Computed values

Crystal; Symmetry; Case; Theory; Remark; Result; experimental value
Mg6InAl; P4/mmm; -; PET-MAD-S 1.6 (machine-learned potential); -; "C44 28.59 GPa; VRH Poisson's ratio 0.259; longitudinal wave velocity of the polycrystalline aggregate 5.279 km/s; polycrystalline transverse sound velocity 3.013 km/s; θD^el 359.0 K"; -
Ta2WMoC4; Pmm2; cell parameters taken from Ta2WMoN4; hybrid DFT (HSE06); -; D(E) averaged from about 0.2 eV below to about 0.2 eV above EF 0.385 states/eV per atom; -
Zn4As2IBr; I-4; (100) plane strained biaxially by -1.6%; MACE-MPA-0 (machine-learned potential); -; "E_strain 1.700 meV atom⁻¹; mean in-plane stress σ∥ (positive = tensile) -0.625 GPa"; -
MgCd2Be2Te5; I-4m2; shear strain of +3.38% between the [001] and [110] directions; DFT (r2SCAN); -; "E_strain 2.430 meV atom⁻¹; shearing stress (τ) 0.781 GPa"; -
BaMnSnSb; Cmcm; -; MACE-MPA-0 (machine-learned potential); -; formation energy from the elements -0.42 eV atom⁻¹; -
Ba2AgAuSb2; Pc; -; DFT (r2SCAN); -; "calculated density 7.187 g/cm^3; mean NN distance 3.050 Å; a 6.760 Å; unit cell dimension b 6.760 Å; lattice parameter c 8.982 Å; lattice parameter β (conventional cell) 112.1 °"; -
GaAlN2; P4/mmm; -3% axial strain in the [100] direction; DFT (r2SCAN); -; calculated smallest valence-to-conduction band gap at the same k-point 3.069 eV; -
La3YO8; Cm; -; r²SCAN0; -; calculated band gap Eg 5.54 eV; -
LiMnO2 (lithium manganese(III) oxide); P2/c; -; DFT (PBEsol); -; V/N 9.0 Å³ per atom; LiMnO2 (Pmmn): volume = 9.17 Å³/atom (diffraction)
CdZn3S4; P-43m; -; DFT (PBEsol); without LO-TO splitting; highest phonon wavenumber at q = 0 (without LO–TO splitting) 319 1/cm; -
AgBO2 (silver metaborate); Cc; -; MGGAC; doubtful; directionally averaged hole effective mass (harmonic mean) 1.079 m₀; -
In2GaAlP4; Pm; -; hybrid DFT (HSE06); -; calculated smallest valence-to-conduction band gap at the same k-point 1.778 eV; -
Ga2Se2Te; I41md; -; DFT (r2SCAN); -; "a 7.342 Å; lattice parameter c 10.82 Å; calculated density 4.837 g/cm^3; mean NN distance 2.454 Å; minimum first-shell distance around Se 2.425 Å; longest center-to-vertex distance in the Se coordination polyhedron 2.474 Å"; a = 7.261, c = 10.72 Å (diffraction)
Ca2AlGaTa2O10; C2; -; hybrid DFT (HSE06); -; calculated band gap Eg 5.45 eV; -
Y2PS; C2/m; -; vdW-DF3-opt1; -; D(E) averaged from about 0.4 eV below to about 0.4 eV above EF 0.330 states/eV per atom; -
SrCaS2O8; P-3m1; -; r²SCAN+rVV10; -; formation energy from the elements -2.42 eV atom⁻¹; -
CsNaHgO2; I4mm; -; hybrid DFT (HSE06); -; calculated smallest valence-to-conduction band gap at the same k-point 3.189 eV; -
HfZr2Cu; P4/mmm; -; DFT-LDA; -; "D(E) averaged from about 0.2 eV below to about 0.2 eV above EF 0.765 states/eV per atom; ⟨vF⟩ 3.031 10⁵ m/s; isotropic shear modulus μ (Hill approximation) 49.83 GPa; VRH Young's modulus 131.9 GPa; C11 195.2 GPa; C12 71.94 GPa"; -
KAg3SnSe4; P-43m; -; r²SCAN+D3(BJ)-ATM; -; directionally averaged hole effective mass (harmonic mean) 0.768 m₀; -
YCuInGa4; P4/mmm; -; DFT (PBEsol); without LO-TO splitting; highest phonon wavenumber at q = 0 (without LO–TO splitting) 208 1/cm; -
chalcopyrite CuBSe2; -; -; DFT (PBEsol); -; "isotropic shear modulus μ (Hill approximation) 52.42 GPa; VRH Young's modulus 134.1 GPa; C11 152.5 GPa; C12 77.34 GPa; C13 78.07 GPa; C33 139.7 GPa"; -
SrMgO4; C2; -; DFT (PBEsol); -; "lowest optical phonon frequency at Γ (imaginary shown as negative) 148.2 1/cm; average ε∞ 3.433; direction-averaged lattice contribution to the thermal conductivity at 300 K 3.738 W m⁻¹ K⁻¹; directionally averaged lattice thermal conductivity at 300 K without isotope scattering 3.746 W m⁻¹ K⁻¹; direction-averaged n(0) 1.853"; -
BaSrW2O8; I-4m2; -; DFT (r2SCAN); -; low-frequency dielectric constant 6.9; -
Zn3Sc2Os; P4/mmm; -; DFT (PBEsol); -; bulk elastic modulus 111 GPa; -
CsHS; P21/m; -; DFT (r2SCAN); without LO-TO splitting; highest phonon wavenumber at q = 0 (without LO–TO splitting) 2661 1/cm; -
Pd9Cd2In; P-3m1; -; DFT-LDA; doubtful: it includes the strain energy of another functional's geometry; ΔH_mix relative to Pd3In (Pm-3m) and Pd3Cd (Pm-3m) 1.521 meV atom⁻¹; -
Zn3TeS2; I212121; -; Stillinger-Weber (force field); -; V/N 21.4 Å³ per atom; -
LiAgGa2S4; I-42m; (001) in-plane biaxial strain of +2.4%, no out-of-plane cell relaxation; SevenNet-l3i5 (machine-learned potential); -; lowest optical phonon frequency at Γ (imaginary shown as negative) 61.04 1/cm; -
LuAl2Si2; P-3m1; (0001) in-plane biaxial strain of +1.6%, no out-of-plane cell relaxation; DFT (r2SCAN); without LO-TO splitting; highest phonon wavenumber at q = 0 (without LO–TO splitting) 363 1/cm; -
Hf4W; I4/m; -; HSE12s; -; V/N 21.5 Å³ per atom; -
VSeCl; P21/m; -; HSE06+D3(BJ); doubtful: the cell isn't fully relaxed; V/N 20.2 Å³ per atom; -
MgHfIrAl; F-43m; -; DFT (r2SCAN); -; V/N 16.2 Å³ per atom; -